GeSSe, freestanding sheet
functional: HSE06 hybrid DFT
calculated band-gap energy: 0.68 eV

HfSnGeSiO8 (space group Pmmm)
functional: DFT (PBEsol)
a: 3.001 Å
cell length b: 6.512 Å
c-axis lattice parameter: 6.564 Å
D_calc: 6.807 g/cm3
avg. NN distance r_NN: 1.928 Å

2H-tungsten disulfide
functional: rVV10
a: 3.214 Å
c-axis lattice parameter: 12.48 Å
D_calc: 7.377 g/cm3
avg. NN distance r_NN: 2.440 Å
minimum first-shell distance around W: 2.440 Å
distance from W to its farthest first-shell neighbor: 2.440 Å
experimental value: a = 3.153, c = 12.323 Å (diffraction), density = 7.55 g/cm³ (hexagonal, x-ray)

Al3Se2S, freestanding sheet
functional: DFT-LDA
ionization potential: 6.06 eV